ordered PbSe0.5Te0.5(1 0 0) surface (space group I41/amd), t_film = 9.4 Å
functional: DFT (r2SCAN)
calculated bandgap energy: 0.87 eV
experimental value: bulk PbSe0.5Te0.5 (alloy, Fm-3m): band gap 0.3 eV (300 K, optical gap)

SnPbO3 (space group C2/m)
functional: hybrid DFT (HSE06)
calculated bandgap energy: 3.08 eV
experimental value: SnPbO3 (Fd-3m): band gap 2.8 eV (powder, UV-vis diffuse reflectance)

Ba4SiCl4 (space group C2/m), (001) surface, 9.7 Å film
functional: hybrid DFT (HSE06)
calculated bandgap energy: 1.02 eV

Hg4MgSTeSe3 (space group Pm)
functional: hybrid DFT (HSE06)
remark: doubtful
calculated bandgap energy: 0.25 eV

GaNi7P2(1 0 0) surface (space group I4/mmm), t_film = 7.2 Å
functional: hybrid DFT (HSE06)
calculated bandgap energy: 0.00 eV

ordered Ge0.8Sn0.1Si0.1 (space group Cm)
functional: LAK
calculated bandgap energy: 0.61 eV

Zr2Co2Al (space group Immm), (010) surface, 13.0 Å film
functional: DFT (LDA)
calculated bandgap energy: 0.00 eV

ordered HfS0.2Se1.8 (space group Cm), 2D sheet, 1-layer
functional: HSE06+D3(BJ)
calculated bandgap energy: 1.38 eV

K5AuI4 (space group I4/mmm), (100) surface, 9.8 Å film
functional: hybrid DFT (HSE06)
calculated bandgap energy: 3.38 eV

TiSnSe4 (space group C2/m)
functional: HSE12
calculated bandgap energy: 0.00 eV

ordered Ta0.5Nb0.5As (space group Pc)
functional: hybrid DFT (HSE06)
calculated bandgap energy: 0.00 eV

Y2Se2Te(1 0 0) surface (space group Immm), t_film = 8.4 Å
functional: HSE12
calculated bandgap energy: 2.14 eV

BiAgSF2(1 0 0) surface (space group Cmcm), t_film = 7.6 Å
functional: hybrid DFT (HSE06)
remark: doubtful: the cells may differ in a second way, such as a distortion that only some of them made, so their differences needn't come from the stated change
calculated bandgap energy: 3.94 eV

AlCu2Ca, (11-20) thin film, around 10 angstroms thick, outermost aluminum swapped out for gallium
functional: HSEsol
calculated bandgap energy: 0.00 eV

Ga5PAs2Sb2(0 1 0) surface (space group Cm), t_film = 8.2 Å
functional: HISS
calculated bandgap energy: 1.72 eV

InAg2BaSe4 (space group I-42m)
functional: HISS
calculated bandgap energy: 0.00 eV

CoRhMnTi(1 1 0) surface (space group F-43m), t_film = 4.2 Å
functional: DFT (PBEsol)
calculated bandgap energy: 0.00 eV

GaFeSc4, (010) thin film, thickness t ≈ 12 Å (ordered-cell indices)
functional: DFT (r2SCAN)
calculated bandgap energy: 0.00 eV

Al2Rh2Ir2CdMg (space group P-4m2)
functional: hybrid DFT (HSE06)
calculated bandgap energy: 0.00 eV

In4ZnBa(1 1 0) surface (space group Cmcm), t_film = 4.5 Å
functional: DFT (r2SCAN)
calculated bandgap energy: 0.00 eV

La2Mg(0 0 1) surface (space group Cmcm), t_film = 8.6 Å
functional: HSE12s
calculated bandgap energy: 0.00 eV

ZrSiO4 (space group Pmn21)
functional: hybrid DFT (HSE06)
calculated bandgap energy: 4.57 eV
experimental value: ZrSiO4 (body-centred tetragonal, I41/amd): band gap 6.5 eV (approximate experimental value)

TaNbC2 (space group P4/nmm), (100) surface, 7.9 Å film
functional: DFT (r2SCAN)
calculated bandgap energy: 0.00 eV

SnPbS2(0 1 0) surface (space group C2/m), t_film = 8.2 Å
functional: HISS+SOC
remark: doubtful: the cells may differ in a second way, such as a distortion that only some of them made, so their differences needn't come from the stated change
calculated bandgap energy: 1.58 eV
experimental value: bulk SnPbS2 (Pnma): optical gap 1.05 eV

Ag3Sc2Mg2(0001) surface (space group R-3m), t_film = 7.1 Å
functional: hybrid DFT (HSE06)
calculated bandgap energy: 0.00 eV

CoRaN3 (space group C2/m)
functional: DFT (PBEsol)
calculated bandgap energy: 0.00 eV

SnAgSb(1 1 0) surface (space group F-43m), t_film = 9.5 Å
functional: hybrid DFT (HSE06)
calculated bandgap energy: 0.00 eV

CaK2Br4, (100) thin film, thickness ≈ 12 Å, indices referred to the ordered cell, Cl substituted for the outermost Br
functional: DFT (PBEsol)
calculated bandgap energy: 4.30 eV

Zn3MgSeTe3 (space group Cm)
functional: DFT (LDA)
calculated bandgap energy: 0.84 eV

ZnNiCoGe(1 1 0) surface (space group F-43m), t_film = 4.0 Å
functional: BEEF-vdW
calculated bandgap energy: 0.00 eV

BiInCs2I6 (space group Fm-3m)
functional: B3PW91
calculated bandgap energy: 1.31 eV

As2S2Se (space group P21/c), 2D sheet, 2 monolayers
functional: HISS
calculated bandgap energy: 2.93 eV
experimental value: bulk As2S2Se (amorphous): optical gap 2.1 eV